Simulation summary

Q: What does GGA-PBE give for an O-on-N substitution (O_N) (site 3 of 4) in monoclinic Mg₂GeSiN₄ [#7] (1 in 16)?
A: The a-axis length is 5.161 angstrom, the b-axis lattice constant is 5.444 angstrom, the c is 8.286 angstrom, the mean dopant-site bond length (CN = 4) is 2.027 angstrom and the ΔV/V (per-atom volumes) is 1.295 %.

Q: What does GGA-PBE give for a neutral S vacancy (V_S) (next to 1 Ti and 2 Zr) in monoclinic ZrTiS₄ [#11] (24-atom cell) (remark: doubtful: the moment doesn't fit the electron count, so bands are partly filled on this k-mesh)?
A: The total magnetic moment per cell is 1.284 μ_B and the largest local magnetic moment (spin contribution) is 0.299 μ_B.

Q: What does SevenNet-0 (machine-learned potential) give for rhombohedral InGaZnO₄(11-20) surface [#160] (6.6 Å film)?
A: The surface energy per unit area is 0.89 J m-2.

Task: estimate the GGA-PBE result for monoclinic Mg₂CdZn₃O₆ [#5].
Answer: directional harmonic mean hole mass ⟨1/m_h*⟩⁻¹ 0.660 m_0 and enthalpy of mixing ΔH_mix from the P-4m2 end members MgZnO₂ and CdZnO₂ 3.370 meV atom⁻¹

Task: estimate the r2SCAN+D3(BJ) result for an atomically thin sheet of monoclinic TaMoSe₄ [#8] (1 layer).
Answer: formation energy per atom -0.73 eV per atom

Q: What does DFT-LDA give for cubic Na₂PtH₆(111) surface [#225] (12.5 Å film)?
A: The calculated E_g (direct) is 3.528 eV.

Q: What does GGA-PBE give for rhombohedral AuAg(11-20) surface [#166] (8.8 Å film)?
A: The workfunction is 4.50 eV.

Task: estimate the GGA-PBE result for a slab cut parallel to the (111) plane of Ta (about 10 Å thick, with W for the outermost Ta).
Answer: workfunction 4.24 eV

Experimentally, NiO (Fm-3m) has an ordered moment of 2 μB (rock salt, for Ni).
Q: What does GGA-PBEsol give for rock-salt NiO (remark: not the ground state; doubtful)?
A: The largest local magnetic moment (spin contribution) is 0.415 μ_B.

Task: estimate the GGA-PBE result for monoclinic TiGe₂O₆ [#5] (remark: doubtful).
Answer: directional harmonic mean hole mass ⟨1/m_h*⟩⁻¹ 4.636 m_0

Task: estimate the DFT-LDA result for trigonal GaAlP₂(11-20) surface [#156] (5.8 Å film) (remark: doubtful: it includes the strain energy of another functional's geometry).
Answer: surface energy per unit area 1.02 J m-2

Task: estimate the GGA-PBEsol result for a Sb-on-Bi substitution (Sb_Bi) in tetragonal La₂BiO₂ [#139] (1 in 5).
Answer: D(E) averaged from about 0.4 eV below to about 0.4 eV above E_F 0.165 states/eV per atom

Q: What does r2SCAN+D3(BJ) give for an O-on-F substitution (O_F) (1-fold site) in tetragonal SnF₄ [#139] (under +0.8% of biaxial strain in the (001) plane, 25% O) (remark: doubtful: differences from other cells or methods may come from unequal k-meshes, smearings or other settings)?
A: The largest local magnetic moment (spin contribution) is 0.577 μ_B.

Q: What does r²SCAN give for a neutral B interstitial in ZrSi2 [Cmcm] (30-atom cell)?
A: The D(E) averaged from about 0.4 eV below to about 0.4 eV above E_F is 0.350 states/eV per atom.

Q: What does r²SCAN give for a sheet of WO2?
A: The VBM depth below vacuum is 6.62 eV.

As measured, WS2 (R3m) has an ionisation energy of 5.74 eV (film, 1 layer).
Task: estimate the r2SCAN+D3(BJ) result for an atomically thin sheet of 3R-WS₂ (1 layer).
Answer: VBM depth below vacuum 5.89 eV

Q: What does PBE+D3(BJ) give for orthorhombic SbSeI [#62]?
A: The conduction-band effective mass is 0.26 m_0.

Task: estimate the r²SCAN result for cubic VFeBi [#216].
Answer: atomic volume 17.0 Å^3/atom

Q: What does PBE0@PBE give for an atomically thin sheet of paraguanajuatite (Bi₂Se₃) (1 layer)?
A: The E_vac − E_CBM is 4.55 eV.

Q: What does GGA-PBEsol give for trigonal AuCuSn₂(11-20) surface [#164] (6.5 Å film)?
A: The workfunction is 4.41 eV.

Task: estimate the DFT-LDA result for an atomically thin sheet of β-InSe [#194] (1 layer).
Answer: VBM depth below vacuum 6.23 eV

Task: estimate the PBE+D3(BJ) result for Ga2TeSe [P63mc].
Answer: a-axis length 3.935 angstrom, c 16.29 angstrom, crystallographic density D_x 5.263 g/cm^3, average nearest-neighbor distance 2.517 angstrom and average interlayer spacing 8.142 angstrom

Task: estimate the MACE-MPA-0 (machine-learned potential) result for cubic Ga₂Cu [#225].
Answer: formation energy per atom -0.11 eV per atom

Task: estimate the GGA-PBEsol result for hexagonal Zr₆AlSiC₄ [#187].
Answer: a-axis length 3.309 angstrom and c 19.24 angstrom